First-principles data

Compound & Space group & System & Theory & Remark & Volume [Å³ per atom] & measured \\
\hline
LaHf2Zn & P4/mmm & - & MS-PBEl & - & 22 & - \\
Sc2PbTiO6 & R3 & +1.2% (0001) biaxial strain & MACE-MPA-0 (machine-learned potential) & - & 13 & - \\
Mg2Sc2MoWO8 & C2/m & - & DFT-r2SCAN & not the ground state & 12 & - \\
Sr3VAsO8 & R3m & - & DFT-PBEsol & - & 14 & - \\
zinc blende ZnS & F-43m & +2% strain applied along the [001] axis & PBEsol+U+D3(BJ)-ATM & - & 19 & unstrained ZnS (F-43m): volume = 20.51 Å³/atom (diffraction) \\
SbSeCl & Cmc2_1 & - & PET-OMat-S+D3(BJ) (machine-learned potential) & - & 28 & - \\
ordered Cs0.5Rb0.5I0.75Br0.25 & Cm & - & DFT-PBEsol & - & 49 & - \\
Cu4Pt & C2/m & - & DFT-PBEsol & doubtful: it relaxed to a cell whose proportions differ from the given one's by over 8% & 12 & - \\
In2AlGaSe6 & P1 & - & DFT-PBEsol & - & 27 & - \\
HfMoNi6 & P-6m2 & - & MS1 & - & 12 & - \\
Cs2TeF4Br2 & I4/mmm & - & HSE12 & - & 33 & - \\
spinel dimagnesium silicate & - & - & MACE-MPA-0+D3(BJ) (machine-learned potential) & - & 10 & volume = 9.36 Å³/atom (diffraction) \\
BaSnV2O8 & P-3m1 & - & r2SCAN+rVV10 & - & 16 & - \\
ordered GaP0.2As0.8 & I-4m2 & - & TM & - & 22 & - \\
CuSc2CrO6 & C2/m & - & DFT-PBEsol & doubtful & 11 & - \\
carbon dioxide & C2 & - & DFT-r2SCAN & - & 9 & CO2 (Pa-3): volume = 14.82 Å³/atom (150 K, diffraction) \\
ZrRh2 & Fd-3m & - & MACE-MPA-0 (machine-learned potential) & - & 17 & - \\
ZrNb3C2P2 & P3m1 & - & DFT-PBEsol & - & 14 & - \\
Cd2HgSeTe2 & Cm & - & DFT-r2SCAN & - & 33 & - \\
ordered Hg0.5Zn0.5S0.5Te0.5 & R3m & - & DFT-r2SCAN & - & 27 & - \\
PtAu4 & I4/m & - & DFT-HSE06 & - & 17 & - \\
CuSi2P3 & Imm2 & - & AM05 & - & 18 & - \\
RhClIBr & C2 & - & r2SCAN+D3(BJ) & - & 28 & - \\
Ta2VCo2Ru & C2/m & - & DFT-HSE06 & - & 14 & - \\